DFT results

Ni3Si (space group Pm-3m), +2% uniaxial strain along [110]
functional: rev-vdW-DF2
calculated band gap Eg: 0.00 eV
observed: unstrained Ni3Si (Pm-3m): band gap = 0 eV (metallic, no gap)

CaMg2NAs (space group P4/mmm, tetragonal)
functional: DFT (PBEsol)
remark: without LO-TO splitting
top zone-centre optical mode: 511 cm⁻¹

WHf3Te8 (space group P-6m2, hexagonal)
functional: rVV10
elastic stiffness coefficient c33: 45.81 GPa
elastic stiffness coefficient c44: 7.87 GPa
VRH Poisson's ratio: 0.294

Pd3Zn (space group Pm-3m, cubic), -0.75% equibiaxial strain in (001)
functional: PET-OMAD-S (machine-learned potential)
remark: without LO-TO splitting
top zone-centre optical mode: 230 cm⁻¹

Ca2SbI (space group R-3m)
functional: DFT (PBEsol)
heat of formation: -1.35 eV atom⁻¹

Mo2WRuCN (space group C2, monoclinic)
functional: r2SCAN meta-GGA
volume: 12.0 Å³ per atom

InSn (space group P4/mmm, tetragonal)
functional: HSE12s
remark: doubtful
mean Fermi speed: 12.99 10⁵ m/s

Nowotny–Juza LiMgAs
functional: DFT (PBEsol)
volume: 19.4 Å³ per atom

Ti2V3Pd (space group R-3m, rhombohedral)
functional: HSE06 hybrid DFT
volume: 14.7 Å³ per atom

Rb2K2Ag2AsP (space group Pm, monoclinic)
functional: PET-MAD-S 1.6 (machine-learned potential)
speed of sound (shear waves, polycrystal): 1.689 km/s
Debye temperature from elastic constants: 179.5 K

Ba2CaSnSe2S2 (space group P2/m, monoclinic)
functional: r2SCAN meta-GGA
ρ_calc: 4.522 g cm⁻³
average nearest-neighbor distance: 3.052 angstrom
a: 7.590 angstrom
unit-cell edge length b: 4.396 angstrom
lattice parameter c: 7.652 angstrom
β angle of the conventional unit cell: 109.5 degrees

Cu4Zn2Si2Se5S3 (space group P1, triclinic)
functional: DFT (PBEsol)
volume: 19.5 Å³ per atom

AgCu5 (space group Pmmm)
functional: r2SCAN meta-GGA
a: 2.662 angstrom
unit-cell edge length b: 3.436 angstrom
lattice parameter c: 8.180 angstrom
ρ_calc: 9.445 g cm⁻³
average nearest-neighbor distance: 2.534 angstrom

MgLuZn (space group P-62m), on the lattice of MgLaZn
functional: r2SCAN meta-GGA
near-Fermi-level density of states (DOS, window half-width ≈ 0.2 eV): 0.738 states/eV per atom

Sr2AuO4 (space group I4/mmm, tetragonal)
functional: DFT-LDA
volume: 14.3 Å³ per atom

Sr2Ga2Al2TeS7 (space group Cm)
functional: r2SCAN meta-GGA
mean high-frequency relative permittivity: 4.746
long-wavelength index of refraction (isotropic average): 2.179

BaCaLaNbO6 (space group I-4, tetragonal)
functional: DFT (PBEsol)
maximum zone-centre phonon frequency ω_max of the modelled cell: 761.9 cm⁻¹

LiAuS (space group Cmcm, orthorhombic)
functional: G0W0+BSE
n(589 nm) with excitonic effects: 2.959

Sr2Zn2BiSbF2 (space group P4mm, tetragonal)
functional: DFT (PBEsol)
heat of formation: -1.73 eV atom⁻¹

1T-PdSe2, under 10 GPa pressure
functional: PET-MAD-S 1.6 (machine-learned potential)
lowest ω_opt(Γ) (< 0 if imaginary): 120.6 cm⁻¹

Mo2Ag2Cu (space group I4mm, tetragonal), under 12 GPa pressure
functional: HSE06 hybrid DFT
calculated band gap Eg: 0.00 eV

Mg4ZnS5 (space group R3m, rhombohedral)
functional: PBEsol0
calculated band gap Eg: 4.44 eV

AlPS4 (space group I-4, tetragonal), +0.5% equibiaxial strain in (001)
functional: DFT-LDA
strain-induced change in total energy: 0.070 meV/atom
mean in-plane stress σ∥ (positive = tensile): 0.102 GPa

Lu3ScB8 (space group P6/mmm, hexagonal), ε_biax = +2% in the (11-20) plane, all other strains zero
functional: MACE-MPA-0 (machine-learned potential)
strain-induced change in total energy: 12.65 meV/atom
mean in-plane stress σ∥ (positive = tensile): 8.840 GPa

MgAs2O6 (space group P-31m, trigonal)
functional: DFT (PBEsol)
effective mass of electrons: 0.35 m_0

Ge7Si3 (space group R3m, rhombohedral), +1.6% equibiaxial strain in (11-20)
functional: GFN1-xTB (tight binding)
strain-induced change in total energy: 5.177 meV/atom
mean in-plane stress σ∥ (positive = tensile): 2.139 GPa

Ba3V2O8 (space group R-3m), -1% biaxial strain in the (0001) plane
functional: DFT (PBEsol)
volume: 15.3 Å³ per atom
observed: unstrained Ba3V2O8 (R-3m): volume = 15.70 Å³/atom (diffraction)

NaLiTiF6 (space group P312, trigonal)
functional: r²SCAN+D3(BJ)-ATM
mean high-frequency relative permittivity: 2.308
long-wavelength index of refraction (isotropic average): 1.519
ne − no: 0.014

Ti3GeO8 (space group Pmmm)
functional: HSE06 hybrid DFT
volume: 10.1 Å³ per atom

SnGe2 (space group P-3m1), +0.5% biaxial strain in the (0001) plane
functional: PET-OMat-S (machine-learned potential)
volume: 28.3 Å³ per atom

AuAsO4 (space group C2/c, monoclinic)
functional: PET-OMAD-S (machine-learned potential)
remark: doubtful: it relaxed to a cell whose proportions differ from the given one's by over 8%
average lattice thermal conductivity at 300 K: 6.503 W/mK
mean κ_lat of the monoisotopic crystal at T = 300 K: 6.505 W/mK

SrPbSSe (space group P4/mmm, tetragonal)
functional: DFT (PBEsol)
volume: 27.7 Å³ per atom